ScInGaAlAs4 [Pm]
functional: PBE0
theoretical E_g (direct): 2.032 eV

In2Al3PAs4 [Imm2], under biaxial strain of +1% in the (001) plane
functional: hybrid DFT (HSE06)
theoretical E_g (direct): 1.895 eV

CsBe2I5 [C2]
functional: HSE12+SOC
theoretical E_g (direct): 5.040 eV
directional harmonic mean hole mass ⟨1/m_h*⟩⁻¹: 0.748 m_e
arithmetic mean of the Voigt and Reuss shear moduli: 5.20 GPa
aggregate Young's modulus Y (VRH): 12.80 GPa
Poisson's ratio (Hill): 0.231
polycrystalline longitudinal sound velocity: 1.906 km/s

Ga3Al2P3As2 [R3m]
functional: DFT (PBEsol)
theoretical E_g (direct): 1.220 eV

α-SnO, under uniaxial strain of +2.4% in the [110] direction, other dimensions fixed
functional: rSCAN
theoretical E_g (direct): 2.202 eV
measured: unstrained SnO (P4/nmm): smallest direct gap 2.27 eV

C4Br6 [C2/m]
functional: r2SCAN+D3(BJ)
theoretical E_g (direct): 3.441 eV

β-GaSe [P63/mmc], +0.5% uniaxial strain along [0001]
functional: DFT (r2SCAN)
theoretical E_g (direct): 1.521 eV
measured: unstrained GaSe (P63/mmc): smallest direct gap 1.97 eV (powder, diffuse reflectance)

ScB3N4 [Cm]
functional: hybrid DFT (HSE06)
theoretical E_g (direct): 2.436 eV

MgGeO3 [P21/m], uniaxially strained by -1.5% along [010]
functional: HSE06+D3
theoretical E_g (direct): 5.511 eV
directional harmonic mean hole mass ⟨1/m_h*⟩⁻¹: 2.864 m_e
E_strained − E_unstrained: 2.762 meV atom⁻¹
uniaxial stress (tension positive): -4.742 GPa
measured: unstrained MgGeO3 (Pbca): optical gap 5.68 eV (polycrystal, 295 K, diffuse reflectance)

C5Cl3BrOS [P21/c]
functional: DD-r2SCANH+SOC
theoretical E_g (direct): 5.474 eV

anatase TiO2 [I41/amd], +2% biaxial (001) strain at constant perpendicular cell length
functional: B3LYP
theoretical E_g (direct): 4.184 eV
measured: unstrained TiO2 (anatase, I41/amd): smallest direct gap 3.5 eV

Sb2AsSe2 [C2/m]
functional: HSE06+D3(BJ)
theoretical E_g (direct): 0.485 eV